First-principles data

| Crystal | Space group | System | Functional | Remark | Result | experimental value |
|---|---|---|---|---|---|---|
| intermetallic RuCu3Al5 | I-4m2 | uniaxial [100] strain of +2.4% | r2SCAN | - | calculated VBM–CBM gap 0.00 eV | - |
| intermetallic Hg9Li | Pmmm | constrained to the Ag9Li lattice | optB88-vdW | doubtful | mean density of states in a window of roughly ±0.2 eV centred on E_F 0.291 states/eV per atom | - |
| Cr2CN | Ama2 | - | TPSS | - | mean density of states in a window of roughly ±0.4 eV centred on E_F 0.526 states/eV per atom | - |
| TlYbF3 | Pm-3m | on the lattice of CsYbF3 | r2SCAN | 4f levels left out | median photon energy hν for optical transitions 8.451 eV | - |
| hieratite (potassium hexafluorosilicate) | - | - | PBEsol | - | conduction-band effective mass 0.56 mₑ | - |
| NiAs-type molybdenum mononitride | - | - | LDA | - | atomic volume 9.6 Å³ per atom | MoN (P63mc): volume = 10.01 Å³/atom (diffraction) |
| Cu4Ag | I4/m | - | SOGGA | - | atomic volume 12.3 Å³ per atom | - |
| intermetallic Hf4Ni3Zn | P4/mmm | - | r2SCAN | - | bulk modulus 150 GPa | - |
| 6R-tantalum diselenide | R3m | ε_biax = -0.5% in the (0001) plane | BEEF-vdW | - | mean density of states in a window of roughly ±0.2 eV centred on E_F 0.629 states/eV per atom | - |
| Ta3NbN4 | Imm2 | -0.5% biaxial strain in the (010) plane | PBEsol | - | mean density of states in a window of roughly ±0.2 eV centred on E_F 0.047 states/eV per atom; energy difference ΔE with respect to the unstrained lattice 1.447 meV per atom; mean in-plane stress σ_∥ (positive = tensile) -4.153 GPa | - |
| intermetallic PtCo3 | Pm-3m | constrained to the PtCu3 lattice | PET-OMat-S (machine-learned potential) | without LO-TO splitting | highest phonon wavenumber at q = 0 (without LO–TO splitting) 185 1/cm | - |
| PuSi2 | Cmmm | - | optB86b-vdW | - | max. atomic spin moment m_s 4.970 μB | - |